Simulation summary

TaLuS$_{4}$ (C2/c), ε_[001] = +1.5%, uniaxial by HSE12+SOC -> average volume per atom 21.1 Å³/atom
N$_{3}$Cl (Cmc2$_{1}$), under 2 GPa by HSE06+D3 -> average volume per atom 15.7 Å³/atom
Al$_{2}$Rh$_{3}$Mo (P4/mmm) by PBEsol -> average volume per atom 13.5 Å³/atom
TiBaP$_{2}$ (R-3m) by vdW-DF-C09 -> average volume per atom 22.1 Å³/atom
Al$_{2}$CuAgSe$_{4}$ (I-42m) by r2SCAN -> average volume per atom 23.0 Å³/atom
AlB2-type HfB$_{2}$ by HSE06 -> average volume per atom 9.9 Å³/atom; vs observed: volume 9.90 Å³/atom (diffraction)
Rh7Al (Fm-3m) by GFN1-xTB (tight binding) -> average volume per atom 13.5 Å³/atom
AuCCrSc2 (P4/mmm), at 4 GPa by HSE06 -> average volume per atom 15.8 Å³/atom
MgSiO$_{3}$ post-perovskite (Cmcm), ε_[010] = -1%, uniaxial by PBEsol -> average volume per atom 8.1 Å³/atom; vs observed: unstrained MgSiO3 (Pbca): volume 10.41 Å³/atom (diffraction)
CuRuHfSi$_{2}$ (I-4m2), ε$_{biax}$ = +0.75% in the (001) plane by r2SCAN -> average volume per atom 14.6 Å³/atom
V (Fddd) by HSE06 -> average volume per atom 13.3 Å³/atom; vs observed: V (Im-3m): volume 13.86 Å³/atom (diffraction)
Ni$_{4}$Sr$_{3}$BaSi$_{4}$ (I4mm), ε$_{biax}$ = +2.25% in the (100) plane by r2SCAN -> average volume per atom 25.3 Å³/atom
TiSiO4 (P2/c) by PBEsol -> average volume per atom 8.9 Å³/atom
HfPd2Si (P63/mmc) by PET-MAD-S 1.6 (machine-learned potential) -> average volume per atom 16.1 Å³/atom
Heusler NbCo2Al (Fm-3m), -0.8% biaxial strain in the (001) plane by HSE06 -> average volume per atom 13.1 Å³/atom
Ti$_{2}$NbTaC$_{2}$ (P3m1) by PBEsol -> average volume per atom 13.2 Å³/atom
wurtzite GaN (P6$_{3}$mc), ε_[1-100] = -2.4%, uniaxial by PBEsol+D3 -> average volume per atom 11.2 Å³/atom; vs observed: unstrained GaN (P63mc): volume 11.52 Å³/atom (diffraction)
WSnCu$_{6}$Se$_{8}$ (F-43m) by PBEsol -> average volume per atom 21.9 Å³/atom
V2Al3 (P-1) by HSE06 -> average volume per atom 14.2 Å³/atom
Li$_{3}$N (Pm-3m) by BEEF-vdW -> average volume per atom 14.5 Å³/atom; vs observed: Li3N (P6/mmm): volume 11.36 Å³/atom (diffraction)
ZnKSb (P6$_{3}$/mmc) by PBEsol -> average volume per atom 30.5 Å³/atom; vs observed: volume 31.24 Å³/atom (diffraction)
Ta$_{2}$SrBa$_{3}$S$_{9}$ (P-3m1) by PBEsol -> average volume per atom 26.4 Å³/atom
CrB-type NbB (Cmcm) by AM05 -> average volume per atom 11.2 Å³/atom; vs observed: volume 11.39 Å³/atom (diffraction)
GaAg$_{3}$P$_{2}$O$_{8}$ (C2/m) by PBEsol -> average volume per atom 11.8 Å³/atom